Within PBEsol, w-boron nitride (at 6 GPa) is found to have a lattice constant a of 2.530 Å, a lattice constant c of 4.185 Å, a density of 3.554 g/cm³, a mean distance to the nearest neighbour of 1.552 Å, a shortest distance from N to its first shell of neighbours of 1.552 Å and a longest distance from N to its first shell of neighbours of 1.566 Å. In experiments on BN (wurtzite, P63mc) at ambient pressure, a = 2.55, c = 4.213 Å (after annealing) and the density is 3.49 g/cm³ (296 K).
Within r2SCAN, Ti3Al (P63/mmc) is found to have a lattice constant a of 5.749 Å, a lattice constant c of 4.630 Å, a density of 4.275 g/cm³ and a mean distance to the nearest neighbour of 2.818 Å. When it is measured, a = 5.782, c = 4.629 Å (α2, D0_19) and the density is 4.2 g/cm³.
AlB2-type scandium diboride was studied in PBEsol, where its lattice constant a equals 3.127 Å, its lattice constant c equals 3.483 Å, its density equals 3.749 g/cm³ and its mean distance to the nearest neighbour equals 2.040 Å. In the lab, it shows a = 3.148 Å (AlB2 type, X-ray powder diffraction) and a density of 3.642 g/cm³ (AlB2 type).
Within PBEsol, HfTaN2 (P-6m2) is found to have a lattice constant a of 3.017 Å, a lattice constant c of 5.519 Å, a density of 14.79 g/cm³ and a mean distance to the nearest neighbour of 2.207 Å.
galena (lead sulphide) (+3% biaxial strain in the (111) plane) was studied in r2SCAN, where its lattice constant a equals 6.034 Å, its density equals 7.252 g/cm³, its mean distance to the nearest neighbour equals 3.017 Å, its shortest distance from S to its first shell of neighbours equals 3.017 Å, its longest distance from S to its first shell of neighbours equals 3.017 Å and its strain normal to the (111) plane equals -3.151 %. As measured, unstrained PbS (cubic, Fm-3m) has a density of 7.6 g/cm³ (298 K). As measured, unstrained PbS (rock-salt, Fm-3m) has a = 5.91 Å (298 K).
Within r2SCAN, cristobalite-type BAsO4 (I-4) (at 6 GPa) is found to have a lattice constant a of 4.288 Å, a lattice constant c of 6.824 Å, a density of 3.963 g/cm³, a mean distance to the nearest neighbour of 1.500 Å, a shortest distance from B to its first shell of neighbours of 1.462 Å and a longest distance from B to its first shell of neighbours of 1.462 Å. Measurements on BAsO4 (I-4) at ambient pressure find a = 4.458, c = 6.796 Å. Measurements on BAsO4 (tetragonal, I-4) at ambient pressure find a density of 3.642 g/cm³ (calculated from X-ray cell).
AlScN<sub>2</sub> (R3m, no. 160) (+1.6% uniaxial strain along [1-100]) was studied in PBEsol, where its lattice constant a equals 3.283 Å, its lattice constant c equals 16.13 Å, its density equals 3.343 g/cm³, its mean distance to the nearest neighbour equals 1.949 Å, its shortest distance from Al to its first shell of neighbours equals 1.896 Å and its longest distance from Al to its first shell of neighbours equals 1.987 Å.
Within PBEsol, rock-salt calcia is found to have a lattice constant a of 4.776 Å, a density of 3.419 g/cm³, a mean distance to the nearest neighbour of 2.388 Å, a shortest distance from Ca to its first shell of neighbours of 2.388 Å and a longest distance from Ca to its first shell of neighbours of 2.388 Å. When it is measured, a = 4.8 Å (sodium chloride structure, 298 K) and the density is 3.345 g/cm³ (lime, 299 K, X-ray cell volume).
Within PBEsol, NiW<sub>3</sub> (Pm-3m, no. 221) is found to have a lattice constant a of 3.861 Å, a density of 17.61 g/cm³ and a mean distance to the nearest neighbour of 2.730 Å.
GaInTe<sub>2</sub> (P4/mmm, no. 123) was studied in PBEsol, where its lattice constant a equals 4.251 Å, its lattice constant c equals 5.987 Å, its density equals 6.751 g/cm³ and its mean distance to the nearest neighbour equals 2.993 Å.
antifluorite rubidium selenide (Fm-3m, no. 225) (at 1 GPa) was studied in PBEsol, where its lattice constant a equals 7.798 Å, its density equals 3.500 g/cm³, its mean distance to the nearest neighbour equals 3.377 Å, its shortest distance from Rb to its first shell of neighbours equals 3.377 Å, its longest distance from Rb to its first shell of neighbours equals 3.377 Å and its change in volume equals -5.546 %. In the lab, Rb2Se (Fm-3m) at ambient pressure shows a = 8.019 Å (diffraction). In the lab, Rb2Se (cubic, Fm-3m) at ambient pressure shows a density of 3.22 g/cm³ (298 K).
Within PBEsol, zinc-blende aluminum arsenide (F-43m, no. 216) (-0.5% uniaxial strain along [111]) is found to have a lattice constant a of 5.668 Å, a density of 3.716 g/cm³, a mean distance to the nearest neighbour of 2.451 Å, a shortest distance from As to its first shell of neighbours of 2.451 Å, a longest distance from As to its first shell of neighbours of 2.456 Å and a mean transverse strain of 0.106 %. In experiments on unstrained AlAs (cubic, F-43m), a = 5.662 Å. In experiments on unstrained AlAs (zincblende, F-43m), the density is 3.7 g/cm³ (298 K).